Formula, Space group, Case, measured, Functional, Remark, Result
Mn2Hg2SeTe3, "P3m1, no. 156", -, -, PBE, -, mass density 6.969 g/cm^3; lattice parameter a 3.681 Å; lattice constant c 19.75 Å; d_avg (Hg site to first-shell neighbours) 3.716 Å
MoSSe, "P-6m2, no. 187", +0.8% biaxial strain in the (0001) plane, -, PBE+D3(BJ), -, lattice parameter a 3.236 Å; lattice constant c 12.36 Å; mass density 6.131 g/cm^3; mean NN distance 2.470 Å; distance from selenium to the closest atom in its first coordination shell 2.520 Å; maximum first-shell bond length around selenium 2.520 Å
WMo, Cmmm, +1.6% uniaxial strain along [001], -, PBE, -, lowest optical phonon frequency at Γ (imaginary shown as negative) 132.3 cm-1
Th2S3-type titanium(III) oxide, "Pnma, no. 62", "+3% biaxial strain in the (001) plane, other dimensions held", -, PBE, -, mean NN distance 2.062 Å; distance from oxygen to the closest atom in its first coordination shell 2.015 Å; maximum first-shell bond length around oxygen 2.246 Å
ZrLu3S4, "Pm-3m, no. 221", -, -, SevenNet-0 (machine-learned potential), -, G_Hill 19.42 GPa; Young's modulus (Voigt–Reuss–Hill average) 55.31 GPa; elastic constant C11 220.2 GPa; elastic constant C12 72.34 GPa; elastic constant C44 4.20 GPa; Poisson's ratio (Hill) 0.424
ordered Sc0.6In0.4N, "I4/mmm, no. 139", -, -, LDA, -, reciprocal of the direction-averaged inverse hole effective mass 0.527 m0
GeSi2C2Sn, P3m1, +1.5% biaxial strain in the (0001) plane, -, PBE+rVV10L, -, calculated energy band gap 0.0 eV
spinel MnSc2Se4, -, -1.5% uniaxial strain along [001], "unstrained MnSc2Se4 (Fd-3m): saturation moment per atom = 0.6786 μB (single crystal, in a saturating field, 0.5 K, pulsed-field magnetization to 23 T)", PBEsol, -, net spin moment 0.7 μB/atom
HfCa4N4, "P-1, no. 2", -2% biaxial strain in the (100) plane, -, RPBE, -, calculated energy band gap 1.4 eV
CsSrI3 (cesium strontium iodide), "Pm-3m, no. 221", -, -, PBE, -, bulk modulus B0 13 GPa
Co3ScB2, "P6/mmm, no. 191", -0.75% biaxial strain in the (11-20) plane, unstrained Co3ScB2 (P6/mmm): a = 4.889 Å (298 K), PBE, -, lattice parameter a 4.877 Å; lattice constant c 2.935 Å; mass density 6.642 g/cm^3; mean NN distance 2.163 Å; distance from cobalt to the closest atom in its first coordination shell 2.033 Å; maximum first-shell bond length around cobalt 2.039 Å
LaAlSi, I41md, -, -, r2SCAN+D3(BJ), doubtful: it includes the strain energy of another functional's geometry, formation energy per atom -0.8 eV per atom
BaPbPI, Pmm2, at 1.5 GPa, -, PBE, doubtful: the gap is so narrow that the bands may be crossed or inverted, calculated energy band gap 0.1 eV
CaLiBr3, "Pm-3m, no. 221", -, -, r2SCAN, -, V/N 36 Å3/atom
ordered GaP0.2As0.8, "I-4, no. 82", -, -, PBE, -, lattice parameter a 9.008 Å; lattice constant c 5.698 Å; mass density 4.879 g/cm^3; mean NN distance 2.441 Å; distance from arsenic to the closest atom in its first coordination shell 2.480 Å; maximum first-shell bond length around arsenic 2.488 Å
PbSi3C2Ge2, "P3m1, no. 156", at 4 GPa, -, PBE, -, V/N 16 Å3/atom
Al4Ni3Pt, "Cmmm, no. 65", +4.5% shear strain between [001] and [010], -, PBEsol, -, mean NN distance 2.467 Å; distance from aluminum to the closest atom in its first coordination shell 2.448 Å; maximum first-shell bond length around aluminum 3.104 Å
Sn5CdO6, "Cm, no. 8", -, -, vdW-DF, -, reciprocal of the direction-averaged inverse hole effective mass 1.155 m0
"AgO (silver(I,III) oxide)", "P21/c, no. 14", +0.8% biaxial strain in the (001) plane, unstrained AgO (P21/c): volume = 13.33 Å³/atom (diffraction), PBE, -, V/N 14 Å3/atom
KBiO2, R-3m, -, KBiO2 (C2/c): volume = 18.92 Å³/atom (diffraction), r2SCAN+SOC, -, V/N 17 Å3/atom
Ga3InN3As, "Amm2, no. 38", -, -, MACE-MPA-0 (machine-learned potential), -, Debye temperature from elastic constants 334.0 K
Ga4Al2PAs5, Cm, +3% biaxial strain in the (100) plane, -, PBE0@PBE, -, calculated energy band gap 1.8 eV
HfSn3Se8, Pm-3m, at 4 GPa, -, RPBE, -, calculated energy band gap 0.0 eV
InSbPAs, "Pmm2, no. 25", -, -, PBEsol, -, formation energy per atom 0.0 eV per atom